Simulation summary

| Formula | Symmetry | Case | observed | Method | Volume [Å³/atom] |
|---|---|---|---|---|---|
| trigonal WCrS2Se2 | P3m1 | -3% biaxial strain in the (0001) plane | - | vdW-DF-cx | 17.4 |
| body-centered cubic Mo | - | at 10 GPa | Mo (Im-3m) at ambient pressure: volume = 15.57 Å³/atom (diffraction) | TPSS | 15.1 |